Q: What does DFT-PBEsol give for Li2Se2SnTe2Zn (space group C2, #5)?
A: The frequency of the lowest Γ-point optical mode (negative values denote imaginary frequencies) is 51.19 cm-1.

Task: estimate the vdW-DF2 result for intermetallic SrAg5 (space group P6/mmm, #191) (constrained to the SrMg5 lattice).
Answer: frequency of the lowest Γ-point optical mode (negative values denote imaginary frequencies) 25.12 cm-1

Q: What does DFT-PBEsol give for ordered Zn0.5Cd0.5I2 (space group P2221, #17)?
A: The frequency of the lowest Γ-point optical mode (negative values denote imaginary frequencies) is 22.07 cm-1, the mean clamped-ion dielectric constant is 4.492 and the static refractive index n(0) averaged over directions is 2.119.

Q: What does MACE-MPA-0 (machine-learned potential) give for the hafnium zirconium oxide Hf3ZrO (space group Pm-3m, #221)?
A: The frequency of the lowest Γ-point optical mode (negative values denote imaginary frequencies) is 65.38 cm-1.

Task: estimate the DFT-HSE06 result for intermetallic TiTaWMo (space group Pmmm, #47).
Answer: frequency of the lowest Γ-point optical mode (negative values denote imaginary frequencies) 124.8 cm-1

Q: What does DFT-r2SCAN give for the nickel gallium oxide NiGaO3 (space group P63/mmc, #194) ((11-20) in-plane biaxial strain of +0.5%)?
A: The frequency of the lowest Γ-point optical mode (negative values denote imaginary frequencies) is 64.58 cm-1.

Task: estimate the rev-vdW-DF2 result for GaAl3P2Sb2 (space group P-4m2) (remark: doubtful: the pseudopotential, basis or grid may have caused an error).
Answer: frequency of the lowest Γ-point optical mode (negative values denote imaginary frequencies) -143.5 cm-1

Q: What does PET-OMAD-S (machine-learned potential) give for the sodium calcium mercury antimonide NaCaHgSb (space group F-43m, #216)?
A: The frequency of the lowest Γ-point optical mode (negative values denote imaginary frequencies) is 58.77 cm-1, the direction-averaged lattice contribution to the thermal conductivity at 300 K is 0.709 W/(m·K) and the isotopically pure lattice thermal conductivity κ_pure at 300 K, averaged over x, y and z is 0.711 W/(m·K).

Task: estimate the DFT-r2SCAN result for intermetallic PdAuZn (space group Cm, #8) ((001) in-plane biaxial strain of -2.25%).
Answer: frequency of the lowest Γ-point optical mode (negative values denote imaginary frequencies) 76.54 cm-1

Task: estimate the DFT-r2SCAN result for intermetallic Zr6Cr3CuIr2 (space group Cmmm, #65).
Answer: frequency of the lowest Γ-point optical mode (negative values denote imaginary frequencies) 59.44 cm-1

Q: What does DFT-PBEsol give for Mg6NiPtPd4 (space group I4/mmm) (-0.8% uniaxial strain along [001])?
A: The frequency of the lowest Γ-point optical mode (negative values denote imaginary frequencies) is 83.27 cm-1.

Task: estimate the DFT-r2SCAN result for the hafnium iridium silicide Hf2IrSi2 (space group Immm, #71).
Answer: frequency of the lowest Γ-point optical mode (negative values denote imaginary frequencies) 117.2 cm-1

Task: estimate the DFT-r2SCAN result for B2LuO6Sc (space group R-3, #148) (under uniaxial strain of +1% in the [0001] direction, other dimensions fixed).
Answer: frequency of the lowest Γ-point optical mode (negative values denote imaginary frequencies) 130.8 cm-1

Task: estimate the MACE-MPA-0 (machine-learned potential) result for intermetallic Ti3Cu (space group Pm-3n, #223) (constrained to the Ti3Au lattice).
Answer: frequency of the lowest Γ-point optical mode (negative values denote imaginary frequencies) 127.5 cm-1

Q: What does PET-OMat-S (machine-learned potential) give for NiCuAl (space group Imm2)?
A: The frequency of the lowest Γ-point optical mode (negative values denote imaginary frequencies) is 176.7 cm-1.

Task: estimate the PET-OMat-S (machine-learned potential) result for the zirconium nickel silicide ZrNi2Si2 (space group I4/mmm, #139).
Answer: frequency of the lowest Γ-point optical mode (negative values denote imaginary frequencies) 162.5 cm-1

Q: What does DFT-r2SCAN give for intermetallic CaLaAuCu (space group Amm2, #38)?
A: The frequency of the lowest Γ-point optical mode (negative values denote imaginary frequencies) is 79.22 cm-1.

Task: estimate the DFT-r2SCAN result for WC-type MoP (strained +0.75% in shear between [11-20] and [1-100]).
Answer: frequency of the lowest Γ-point optical mode (negative values denote imaginary frequencies) 397.3 cm-1, EPC constant λ 0.281 and mean free path of electrons at 300 K 10.62 nm

Q: What does DFT-r2SCAN give for BIn3N2P2 (space group P-4m2, #115)?
A: The frequency of the lowest Γ-point optical mode (negative values denote imaginary frequencies) is 73.01 cm-1.

Q: What does PET-MAD-S 1.6 (machine-learned potential) give for the copper zinc tin oxide Cu2ZnSnO4 (space group C2/m, #12)?
A: The frequency of the lowest Γ-point optical mode (negative values denote imaginary frequencies) is 100.5 cm-1, the direction-averaged lattice contribution to the thermal conductivity at 300 K is 8.380 W/(m·K) and the isotopically pure lattice thermal conductivity κ_pure at 300 K, averaged over x, y and z is 8.505 W/(m·K).

Experiment gives Li2O (Fm-3m) an electronic permittivity of 2.68 (infrared reflectivity) and a refractive index of 1.644 (at 589.3 nm, 293 K).
Task: estimate the r²SCAN+D4 result for α-Li2O.
Answer: frequency of the lowest Γ-point optical mode (negative values denote imaginary frequencies) 466.0 cm-1, mean clamped-ion dielectric constant 2.734, static refractive index n(0) averaged over directions 1.654 and double refraction (ne − no) 0.000

Task: estimate the HISS result for the cesium rubidium tin oxide CsRbSn2O3 (space group R-3m, #166) ((10-10) in-plane biaxial strain of -1.6%).
Answer: frequency of the lowest Γ-point optical mode (negative values denote imaginary frequencies) 51.18 cm-1

Task: estimate the DFT-PBEsol result for AgAsSc2Se2 (space group I-4m2, #119) (uniaxial [100] strain of +2%).
Answer: frequency of the lowest Γ-point optical mode (negative values denote imaginary frequencies) 19.82 cm-1, mean clamped-ion dielectric constant 8.125 and static refractive index n(0) averaged over directions 2.850

Q: What does DFT-r2SCAN give for Sr4ZrPb3O12 (space group P-1) (+1.6% biaxial strain in the (010) plane, other dimensions held)?
A: The frequency of the lowest Γ-point optical mode (negative values denote imaginary frequencies) is 71.45 cm-1, the mean clamped-ion dielectric constant is 5.247 and the static refractive index n(0) averaged over directions is 2.291.